Computed values

Sc6Si2C (Fm-3m, cubic), (111) surface plane, 20.0 Å film
functional: r2SCAN
average DOS within approximately ±0.2 eV of the Fermi level: 1.002 states/eV per atom

RbBrF2 (R-3m), (11-20) surface, 4.6 Å film
functional: r2SCAN+D3(BJ)
surface energy σ: 0.19 J/m2

RhPd5 (Cmmm, orthorhombic), (010) surface plane, 5.8 Å film
functional: r2SCAN
surface energy σ: 1.71 J/m2

CdHg2Zn2Te5 (I-4m2, tetragonal)
functional: HSE06
ΔE_f: -0.47 eV atom⁻¹

Co3Pd3Ni (R3m), (11-20) surface, 6.5 Å film
functional: r2SCAN
work function φ: 4.44 eV

WO3 (R-3c, rhombohedral)
functional: SevenNet-l3i5 (machine-learned potential)
V/N: 14.3 Å³ per atom
experiment: WO3 (P21/c): volume = 13.24 Å³/atom (diffraction)

Cs2OsO2F4 (I4/mmm), N substituting for O, 1 in 8
functional: PBEsol
substitution energy: 3.74 eV

Zr3AlC2 MAX phase, O replacing C (O_C), 25% O
functional: r2SCAN
average DOS within approximately ±0.4 eV of the Fermi level: 0.344 states/eV per atom

HfNb2Si2 (P4/mbm, tetragonal), (100) surface plane, 6.8 Å film
functional: vdW-DF-C09
work function φ: 3.82 eV

AgCdAlTe3 (Cm, monoclinic), (010) surface plane, 6.6 Å film
functional: r2SCAN
calculated band gap: 1.36 eV

PtSe2 (R-3m, rhombohedral), 2D sheet, 1 layer
functional: r2SCAN+D3(BJ)
ionization potential: 5.93 eV

NbCoTe2 (P3m1, trigonal), 2D sheet, 1 layer
functional: LAK
remark: doubtful
ionization potential: 4.87 eV

AgAlS2 (R-3m), (10-10) surface, 10.1 Å film
functional: r2SCAN+D3(BJ)
ionization potential: 5.57 eV

TaV2Ru (F-43m, cubic), neutral vanadium monovacancy (v_V) (next to 4 Ru and 4 V), 32-atom cell, from the pure elements
functional: PBEsol
formation enthalpy: 3.99 eV

Cu2HgSnS2Se2 (P1)
functional: PBEsol
calculated band gap: 0.00 eV

In2GaTe2Se (Imm2, orthorhombic), (100) surface plane, 8.4 Å film
functional: r2SCAN
mean NN distance: 2.774 angstrom
z_max − z_min of the slab's atomic positions: 7.002 angstrom
min. internuclear distance: 2.569 angstrom

Y2RuNi (Fm-3m), neutral Y vacancy, 32-atom cell
functional: r2SCAN
average DOS within approximately ±0.4 eV of the Fermi level: 0.586 states/eV per atom

Sn3CuO4 (Amm2), sheet, 1 layer
functional: r2SCAN+rVV10
mean NN distance: 2.046 angstrom
separation of the outermost nuclei along the surface normal: 2.418 angstrom
lattice parameter along the a axis: 3.890 angstrom
b: 7.258 angstrom

NiAgCu2 (R-3m), (11-20) surface, 5.2 Å film
functional: LDA
work function φ: 4.35 eV

Ca6AgGa5 (Cmmm, orthorhombic), (100) surface plane, 7.7 Å film
functional: LDA
remark: doubtful: the cells may differ in a second way, such as a distortion that only some of them made, so their differences needn't come from the stated change
average DOS within approximately ±0.2 eV of the Fermi level: 0.674 states/eV per atom

V3Ru2Ga2 (R-3m, rhombohedral), (10-11) surface plane, 3.6 Å film
functional: PBEsol
work function φ: 4.77 eV

TaWO4, (100)-oriented slab, about 8 Å thick ({001} on the underlying tetragonal axes)
functional: HSE06
calculated band gap: 0.00 eV

Sc2IrAg (Fm-3m), (110) surface, 4.6 Å film
functional: HSE12s+SOC
average DOS within approximately ±0.2 eV of the Fermi level: 0.627 states/eV per atom

MnS2O6F2 (P-3, trigonal)
functional: r2SCAN+D3(BJ)
remark: doubtful
CBM effective mass: 4.80 mₑ

In3Ga3S2Te4 (Cm, monoclinic)
functional: HSE06+D3
calculated minimum vertical band gap: 1.560 eV

NiCu2Al3 (P4/mmm), Au substituting for Cu, 1 in 8
functional: r2SCAN
average DOS within approximately ±0.4 eV of the Fermi level: 0.220 states/eV per atom

LaZnAsN (R3m, rhombohedral)
functional: HSE06
average DOS within approximately ±0.2 eV of the Fermi level: 0.580 states/eV per atom
avg. Fermi velocity v_F: 3.545 10⁵ m/s

Rb3OI (P63/mmc, hexagonal), Br replacing I (Br_I), 1 in 6
functional: LDA
calculated widest band gap in the vicinity of the Fermi level: 0.832 eV
calculated HOMO-LUMO energy gap ΔE_HL: 0.832 eV

Fe5SbAs3 (Imm2, orthorhombic)
functional: PET-OMat-S (machine-learned potential)
v_t (polycrystal): 2.620 km/s
θ_D from elastic constants: 354.9 K

Ag7Cu2 (C2/m)
functional: HSE06
average DOS within approximately ±0.4 eV of the Fermi level: 0.225 states/eV per atom

La4Ti3O12 (R-3, rhombohedral), Sc replacing Ti (Sc_Ti) (site 2 of 2), 1 in 6
functional: PBEsol
substitution energy: 2.01 eV

Zr3Au2Zn4 (C2/m, monoclinic), (001) surface plane, 21.0 Å film
functional: HISS
remark: doubtful: it includes the strain energy of another functional's geometry
surface energy σ: 1.51 J/m2